trigonal CdHgS3Zn in P3m1 by GGA-PBE -> lowest Γ-point phonon frequency excluding acoustic modes (imaginary reported as negative) 29.86 cm-1
cubic Cl6Cs4Zn in Im-3m, under 4.5 GPa by GGA-PBE -> volume per atom 34.2 Å³ per atom
hexagonal-diamond Ge in P63/mmc, +0.8% strain applied along the [11-20] axis by GGA-PBE (remark: without LO-TO splitting) -> highest-frequency Γ mode without LO–TO splitting 271 cm-1 [lab value: unstrained Ge (4-layer polytype, P63/mmc): highest zone-centre phonon 299 cm⁻¹ (powder, Raman)]
orthorhombic Si5Ta3 in Pmmm by optB86b-vdW -> average DOS within approximately ±0.2 eV of the Fermi level 0.366 states/eV per atom
Cu3Au-type MnPt3, spin-restricted by optB88-vdW -> volume per atom 14.6 Å³ per atom [lab value: MnPt3 (Pm-3m): volume 14.80 Å³/atom (diffraction)]
tetragonal Fe6MnPt in P4/mmm by MACE-MPA-0 (machine-learned potential) -> E_form -0.01 eV per atom
trigonal Al2C4Ti3V3 in P3m1 by GGA-PBEsol (remark: doubtful: it includes the strain energy of another functional's geometry) -> E_form -0.71 eV per atom
Si5CGe4 in R3m by GFN1-xTB (tight binding) -> average DOS within approximately ±0.2 eV of the Fermi level 0.054 states/eV per atom
ScAlO3 in I4/mcm by MACE-MPA-0 (machine-learned potential) -> volume per atom 9.6 Å³ per atom [lab value: ScAlO3 (Pnma): volume 9.30 Å³/atom (diffraction)]
monoclinic ordered Sn0.0625Si0.4375Ge0.5 in Pm, +1% isotropic strain within the (100) plane by GGA-PBEsol -> lattice parameter along the a axis 6.831 Å, lattice parameter b 4.007 Å, c 13.28 Å, crystallographic density Dx 4.163 g/cm^3, average nearest-neighbor distance ⟨dNN⟩ 2.414 Å, shortest center-to-vertex distance in the Si coordination polyhedron 2.360 Å
fcc Cu by GGA-PBEsol -> crystallographic density Dx 9.320 g/cm^3, average nearest-neighbor distance ⟨dNN⟩ 2.520 Å, lattice parameter along the a axis 3.564 Å, Cu-site bond length averaged over the 12 nearest neighbours 2.520 Å [lab value: density 8.933 g/cm³ (fcc, 293 K, X-ray), a = 3.61 Å (cubic)]
tetragonal FPSrZn in P4/nmm by GW (G₀W₀@PBE) -> calculated minimum vertical band gap 1.728 eV
orthorhombic Ge2Ni in Cmce, +2% isotropic strain within the (001) plane by rVV10 -> calculated energy band gap 0.00 eV
trigonal Mo3S3Se5W in P3m1, +1.6% isotropic strain within the (0001) plane by GFN1-xTB (tight binding) -> volume per atom 19.4 Å³ per atom
tetragonal BCaGeN in P4/nmm by GGA-PBEsol -> average DOS within approximately ±0.2 eV of the Fermi level 0.147 states/eV per atom
tetragonal CdCoO2 in P-4m2 by r²SCAN (remark: not the ground state; doubtful: it includes the strain energy of another functional's geometry) -> E_form -1.11 eV per atom
rhombohedral CoNi2Ru in R3m by GGA-PBE -> average DOS within approximately ±0.2 eV of the Fermi level 1.297 states/eV per atom, spin polarisation in the vicinity of the Fermi level -20.85 %, largest local magnetic moment (spin contribution) 1.708 μB
monoclinic Al3As5In3P in Cm, -4.5% strain applied along the [001] axis by HSE06@PBE -> calculated energy band gap 1.31 eV
B2 CoGa by PET-OMat-S (machine-learned potential) -> VRH shear modulus G 58.42 GPa, Young's modulus E in the Hill approximation 157.3 GPa, elastic modulus C11 204.9 GPa, elastic modulus C12 154.1 GPa, elastic modulus C44 100.9 GPa, isotropic Poisson ratio (VRH) 0.347
orthorhombic C4LiSi2 in Amm2 by GGA-PBE -> E_form 0.40 eV per atom
tetragonal InS in I4/mcm, -0.75% strain applied along the [110] axis by DFT-LDA -> mean ε_trans 0.221 %
trigonal CdHgSeTe in P3m1 by GGA-PBE (remark: without LO-TO splitting) -> highest-frequency Γ mode without LO–TO splitting 162 cm-1
trigonal AsB6Sb5 in P3m1 by HSE06@PBE -> calculated energy band gap 1.22 eV
Cr3Fe3Sn2 in P-6m2 by vdW-DF-cx (remark: doubtful: it includes the strain energy of another functional's geometry) -> E_form 0.22 eV per atom
rhombohedral ordered Ga0.5Al0.5Sb in R3m, +2% biaxial (0001) strain at constant perpendicular cell length by DFT-LDA (remark: without LO-TO splitting) -> highest-frequency Γ mode without LO–TO splitting 314 cm-1
orthorhombic ordered Sn0.5Ge0.5O2 in Pmn21 by GGA-PBE (remark: doubtful: the differences between the cells may be largely numerical noise or rounding) -> electron effective mass m* 0.17 m_0
tetragonal ClOY in P4/nmm, in the CeOCl lattice by HSE -> calculated minimum vertical band gap 6.382 eV
trigonal Ga2In6S3Se5 in P3m1 by PBE+D3(BJ) -> volume per atom 26.9 Å³ per atom
CuInBr4 in C2/m by MACE-MPA-0+D3(BJ) (machine-learned potential) (remark: without LO-TO splitting) -> highest-frequency Γ mode without LO–TO splitting 197 cm-1
orthorhombic Ni3PdSi4 in Amm2 by GGA-PBEsol -> volume per atom 12.0 Å³ per atom
Na3AsS4 in I-43m, on the lattice of Na3PS4 by r2SCAN+D3(BJ) -> calculated energy band gap 1.81 eV
lautite (AsCuS), +1% isotropic strain within the (001) plane by DFT-LDA -> average DOS within approximately ±0.4 eV of the Fermi level 0.113 states/eV per atom, E(ε) − E(0) 1.099 meV per atom, avg. in-plane stress (+ = tension) 0.998 GPa